Calculated properties

At the revTPSS level, CoPdSi (space group P4/nmm) (remark: the magnetic order is undecided) shows a net moment of 0.06 μB/atom. At the r2SCAN level, O<sub>40</sub>PbSi<sub>7</sub>Zn<sub>16</sub> (space group Cm) shows a bulk modulus of 95 GPa. At the r2SCAN level, BFe<sub>6</sub>Ga<sub>2</sub> (space group P4/mmm) shows a volume of 11.7 Å³/atom. At the r2SCAN+rVV10 level, Ga<sub>3</sub>La<sub>3</sub>Pt<sub>8</sub> (space group Pnnm) shows a volume of 19.0 Å³/atom. According to r2SCAN+rVV10, C49 Ge<sub>2</sub>Hf has a density of 10.18 g/cm³, an energy above competing phases of -35 meV/atom, a cohesive energy of 5.45 eV/atom and a states at Fermi level of 0.26 per eV per atom. According to r2SCAN, rocksalt TeY (100) has a surface energy of 0.30 J/m2. At the r2SCAN level, ReOs3 (space group P63/mmc) shows a bulk modulus of 424 GPa. According to HSE06, As<sub>3</sub>Be<sub>2</sub>PSn<sub>2</sub> (space group C2) has an energy of formation of -0.26 eV/atom. According to r2SCAN+rVV10, Y<sub>2</sub>Zn<sub>3</sub> (space group Immm) has a shear modulus of 34 GPa and a Young's modulus of 88 GPa. At the r2SCANh level, CGe<sub>11</sub>N<sub>16</sub> (space group Pm) shows a calculated band gap of 3.14 eV. According to r2SCAN, Co<sub>2</sub>Ni<sub>3</sub>Tb (space group Cmmm) (remark: 4f moments left out) has a largest atomic moment of 1.89 μB, a magnetisation of 0.65 T, a size of the spin polarisation at Fermi level of 48 % and a lead of parallel spins over the best other order of 21 meV per magnetic atom. According to r2SCAN, La<sub>2</sub>O<sub>12</sub>W<sub>3</sub> (010) (space group C2/c) has a semilocal ionisation energy of 7.79 eV and a semilocal electron affinity of 3.51 eV. At the r2SCAN+rVV10 level, Bi<sub>4</sub>Se<sub>3</sub>Te<sub>3</sub> (space group Cm) shows a bulk modulus of 30 GPa. At the r2SCAN+rVV10 level, Sr2WO5 (space group Pnma) shows a calculated band gap of 3.35 eV. Experiment gives Sr2WO5 (Pna21) a band gap of 4.0 eV (powder, UV-vis diffuse reflectance). At the HSE06, as a correction to r2SCAN+rVV10 level, CdCu<sub>2</sub>GeS<sub>2</sub>Te<sub>2</sub> (100) (space group C2) shows an ionisation energy by HSE06 of 5.07 eV and an electron affinity by HSE06 at the most stable face of 3.98 eV. At the derived from HSE06, and from the study of self-trapping (r2SCAN, with the carrier's self-interaction removed), with any spin-orbit correction level, Bi<sub>4</sub>O<sub>12</sub>Zr<sub>3</sub> (space group Ccc2) shows a calculated band gap, with any spin-orbit shift, less the depth of the self-trapped electron's level of 2.02 eV. At the HSE06 level, ZnGa2GeN4 (space group I-42m) shows a net moment of 0.00 μB/atom. According to r2SCAN, CaOY<sub>2</sub> (space group R-3m) has a net moment of 0.00 μB/atom. According to r2SCAN, Gd<sub>2</sub>Os (space group I4/mmm) has a mean energy of a set of vacancies of 1.97 eV. At the r2SCAN+rVV10 level, CsNdTe<sub>3</sub>Zn (space group Cmcm) (remark: 4f levels left out) shows a calculated band gap of 1.63 eV. At the r2SCAN level, BGaTa<sub>2</sub> (space group P6<sub>3</sub>/mmc) shows a density of 12.38 g/cm³, a cohesive energy of 6.78 eV/atom and a states at Fermi level of 0.211 per eV per atom. At the HSE06 level, AgP<sub>2</sub>ScSe<sub>6</sub> (space group P-31c) shows a calculated least direct gap of 2.49 eV. According to r2SCAN, Ge<sub>3</sub>In<sub>6</sub>Nd<sub>7</sub>Ni<sub>5</sub> (space group P-6) (remark: 4f moments left out) has a net moment of 0.00 μB/atom. At the r2SCAN level, CuSbZn (space group F-43m) shows a density of 7.51 g/cm³, a cohesive energy of 2.67 eV/atom and a states at Fermi level of 0.254 per eV per atom.